At the HSE level, Pd_Ag (next to 10 Ag and 2 Ni) in Ag8 Ni1 (I4/mmm) (substituted fraction x = 1/24) shows a density of states within about 0.4 eV of the Fermi level of 0.273 states/eV per atom.

At the HSE level, Br_Se (site 2 of 2) in Ga1 S3 Se4 Y8 (R3̄m) (substituted fraction x = 1/8) shows a density of states within about 0.4 eV of the Fermi level of 0.297 states/eV per atom.

According to HSE12, the (11-20) surface of TiPd4Al3 (R-3m) (6.5 Å film) (remark: doubtful: it includes the strain energy of another functional's geometry) has a surface energy of 1.5 J/m2.

According to HSE, S_As in As1 Ca1 N1 Sr2 (Imma) (substituted fraction x = 1/6) (remark: doubtful: it includes the strain energy of another functional's geometry) has a substitution energy of 0.0 eV.

At the r²SCAN level, a C2 Mg1 S1 Sc4(112̄0) slab (P6̄m2) (slab thickness = 5.0 Å) shows a mean distance to the nearest neighbour of 2.317 Å, a distance between the film's outermost nuclei of 4.005 Å and a shortest distance between two atoms of 2.107 Å.

According to SevenNet-l3i5 (machine-learned potential), Tl_Al (13-fold site) in Al3 Fe1 Mn2 (P4/mmm) (substituted fraction x = 1/12) has a substitution energy of 2.8 eV.

At the r²SCAN+rVV10 level, neutral V_Cl (site 4 of 6) in Cl3 Mo1 N1 (P1̄) (periodic cell with 40 atoms) shows a net spin moment of the cell of 1 μB.

According to optPBE-vdW, B20 NiSi (P2₁3) has a volume of 12 Å³/atom. Measurements on NiSi (Pnma) find a volume of 12.15 Å³/atom (diffraction).

At the r²SCAN+SOC level, Cr1 F6 La1 (Fm3̄m) shows a largest spin moment on one atom of 2.837 μB and a largest orbital moment on one atom, in size of 0.029 μB.

According to PET-OMat-S+D3(BJ) (machine-learned potential), neutral V_Ag (site 1 of 2) in Ag2 Cl4 Zn1 (I4̄) (35-atom cell, μ_i = μ_i(pure element)) has a formation energy of 0.5 eV.

According to GGA-PBEsol, Hg1 Se6 Sn5 (C2/m) has an elastic Debye temperature of 184.6 K.

At the GGA-PBEsol level, a film, in (101) orientation, of Cd1 O1 (about 10 Å thick, with mercury in place of the outermost cadmium) shows an electron affinity of 5.0 eV.

At the HSE level, D019 Fe₃Sn (P6₃/mmc) shows a density of states within about 0.4 eV of the Fermi level of 0.337 states/eV per atom, a spin polarisation near the Fermi level of -33.21 % and a largest spin moment on one atom of 3.099 μB. As measured, Fe3Sn (P63/mmc) has an ordered moment of 2.2 μB (for Fe, saturation magnetisation).

At the MACE-MPA-0 (machine-learned potential) level, neutral V_Ni (12-fold site) in Ni3 Si4 Ti1 (Pmc2₁) (32-atom cell, μ_i = μ_i(pure element)) shows a formation energy of 1.7 eV.

At the GGA-PBEsol level, Ca3 In3 Mg2 (Immm) shows a lowest optical phonon at the zone centre (negative if imaginary) of 52.19 cm⁻¹.

According to r²SCAN+D3(BJ), Br_O in akimotoite (MgSiO₃) (16.7% Br-doped) has a net spin moment of the cell of 1 μB and a largest spin moment on one atom of 0.126 μB.

At the r²SCAN+SOC level, an Au1 Ga1 Pd2 Sc4(101̄0) slab (R3̄m) (slab thickness = 5.4 Å) shows a density of states within about 0.2 eV of the Fermi level of 0.736 states/eV per atom.

According to r²SCAN, the (100) surface of Sc4GeS3 (I4/mmm) (13.1 Å film) has a mean distance to the nearest neighbour of 2.594 Å, a distance between the film's outermost nuclei of 11.08 Å and a shortest distance between two atoms of 2.516 Å.

At the MACE-MPA-0 (machine-learned potential) level, RuIr2Co (P4/mmm) shows a shear modulus (Hill average) of 200.5 GPa, a Young's modulus (Hill average) of 498.0 GPa, an elastic constant C11 of 637.6 GPa, an elastic constant C12 of 115.7 GPa, an elastic constant C13 of 220.1 GPa and an elastic constant C33 of 508.8 GPa.

According to HISS+SOC, Al2 Ru3 Ta1 (P4/mmm) has a calculated band gap of 0.0 eV.

At the r²SCAN+SOC level, Al6 Ir1 Si2 (P6̄2m) shows a volume of 16 Å³/atom.

At the GGA-PBEsol level, a Mg2 N2 Zn1(110) slab (I4/mmm) (slab thickness = 6.6 Å) shows an electron affinity of 3.5 eV.

According to GGA-PBEsol, neutral Al_La in Al3 La1 Mn1 (Pm3̄m) (periodic cell with 40 atoms) has a density of states within about 0.4 eV of the Fermi level of 0.408 states/eV per atom.

At the HSE level, Nb5VMo6Si4 (C2) shows a formation energy of -0.5 eV/atom.